K4Mn3F12 [I41/amd, no. 141] by r2SCAN+U (remark: has imaginary modes; without LO-TO splitting) -> top optical phonon 613 cm-1
scheelite-type BaMoO4 [I41/a, no. 88] by DFT (r2SCAN) (remark: without LO-TO splitting) -> top optical phonon 908 cm-1; vs measured: highest zone-centre phonon = 892 cm⁻¹ (spontaneous Raman)
ordered In0.75Ga0.25P [P-43m, no. 215] by DFT (r2SCAN) (remark: without LO-TO splitting) -> top optical phonon 335 cm-1
Pb2MnWO6 [Fm-3m, no. 225] by r2SCAN+U (remark: has imaginary modes; without LO-TO splitting) -> top optical phonon 844 cm-1
BaCuSeF [P4/nmm, no. 129] by DFT (r2SCAN) (remark: without LO-TO splitting) -> top optical phonon 275 cm-1
CoRh2O4 [Fd-3m, no. 227] by r2SCAN+U (remark: without LO-TO splitting) -> top optical phonon 614 cm-1
GdVO4 [I41/a] by DFT (r2SCAN) (remark: without LO-TO splitting) -> top optical phonon 847 cm-1; vs measured: highest zone-centre phonon = 830 cm⁻¹ (Raman)
Ba4SrMn2O9 [P321] by r2SCAN+U (remark: without LO-TO splitting) -> top optical phonon 619 cm-1
B2 W0.5Mo0.5 by DFT (r2SCAN) (remark: without LO-TO splitting) -> top optical phonon 187 cm-1
Ni2P5O15 [P2/c, no. 13] by r2SCAN+U (remark: without LO-TO splitting) -> top optical phonon 1276 cm-1
Sr2Fe2OSe2F2 [I4/mmm, no. 139] by DFT (r2SCAN) (remark: without LO-TO splitting) -> top optical phonon 416 cm-1
K4BeP2 [R-3m, no. 166] by r2SCAN+rVV10 (remark: without LO-TO splitting) -> top optical phonon 878 cm-1
Sr3Ag2Sc2O5S2 [I4/mmm] by DFT (r2SCAN) (remark: has imaginary modes; without LO-TO splitting) -> top optical phonon 752 cm-1
Mg2MnNbO6 [P1] by r2SCAN+U (remark: without LO-TO splitting) -> top optical phonon 766 cm-1
BaMg2Sb2 [P-3m1] by r2SCAN+rVV10 (remark: without LO-TO splitting) -> top optical phonon 246 cm-1
SrCaF4 [P4/mmm] by DFT (r2SCAN) (remark: without LO-TO splitting) -> top optical phonon 378 cm-1
Zn3As2O6 [Pbam, no. 55] by DFT (r2SCAN) (remark: without LO-TO splitting) -> top optical phonon 802 cm-1
Ta2O5 [Pbam, no. 55] by DFT (r2SCAN) (remark: without LO-TO splitting) -> top optical phonon 1021 cm-1
Li2Ti6O13 [C2/m, no. 12] by DFT (r2SCAN) (remark: without LO-TO splitting) -> top optical phonon 934 cm-1
Ca3BN3 [P4/mmm, no. 123] by DFT (r2SCAN) (remark: without LO-TO splitting) -> top optical phonon 1724 cm-1
CuPdZr2F11 [C2/m, no. 12] by DFT (r2SCAN) (remark: has imaginary modes; without LO-TO splitting) -> top optical phonon 619 cm-1
Sc2ZrF11 [Ibam, no. 72] by DFT (r2SCAN) (remark: has imaginary modes; without LO-TO splitting) -> top optical phonon 629 cm-1
CaSO4·2H2O [C2/c] by r2SCAN+rVV10 (remark: without LO-TO splitting) -> top optical phonon 3628 cm-1
Ba2Nb6O15(TeO3)2 [C2/m, no. 12] by DFT (r2SCAN) (remark: has imaginary modes; without LO-TO splitting) -> top optical phonon 957 cm-1